Simulation summary

cubic barium chloride (Fm-3m)
functional: WC
harmonic average of the effective mass of holes over crystal directions: 1.155 mₑ

La₂ZrTiO₇ (Cmc2₁), -1% [100] uniaxial strain
functional: DFT (LDA)
computed Eg: 3.05 eV

Al₃PAs₂ (P3m1)
functional: DFT-PBE
formation enthalpy: -0.53 eV/atom

orthorhombic PdSn
functional: DFT-r2SCAN
density of states within about 0.2 eV of the Fermi energy: 0.226 states/eV per atom

rutile tungsten dioxide
functional: DFT-r2SCAN
average volume per atom: 11.0 Å³/atom
experimental value: WO2 (P21/c): volume 11.09 Å³/atom (diffraction)

open-framework silicon (Si24) (Cmcm), -2.4% [010] uniaxial strain
functional: SCC-DFTB (tight binding)
average volume per atom: 21.7 Å³/atom
experimental value: unstrained Si (Fd-3m): volume 20.02 Å³/atom (298 K, diffraction)

NaZnCO₃F (P-6m2)
functional: DFT-r2SCAN
average volume per atom: 11.2 Å³/atom

Bi₂MnAlO₆ (R3)
functional: LAK
total magnetic moment per atom: 0.40 μ_B/atom

K₂AuAs (Cmcm), +2% (001) biaxial strain, out-of-plane dimension fixed
functional: GLLB-SC
remark: doubtful
harmonic average of the effective mass of holes over crystal directions: 1.948 mₑ

Zr₂Mo₅CrN₈ (P2/m), at 3 GPa
functional: WC
density of states within about 0.4 eV of the Fermi energy: 0.462 states/eV per atom

ordered Zr₀.₅Hf₀.₅O₂ (P-4m2), +1.2% [110] uniaxial strain
functional: DFT-PBE
average volume per atom: 11.5 Å³/atom

CSi7 (Pm), -1.5% uniaxial strain along [100]
functional: DFT-PBE
average volume per atom: 17.4 Å³/atom

ordered CdS₀.₇₅Se₀.₂₅ (P3m1), (0001) in-plane biaxial strain of -1%
functional: optB88-vdW
harmonic average of the effective mass of holes over crystal directions: 0.286 mₑ

ordered Al₀.₅Ga₀.₅P (P-4m2), -2.25% [110] uniaxial strain
functional: rSCAN
lowest optical-branch frequency at the BZ center (negative for an imaginary mode): 129.1 cm⁻¹

NbWHf2O8 (Immm)
functional: MACE-MPA-0 (machine-learned potential)
remark: without LO-TO splitting
highest optical phonon frequency at Γ: 670 cm⁻¹

Na2IrO3 (C2/m)
functional: DFT (LDA)
formation enthalpy: -1.59 eV/atom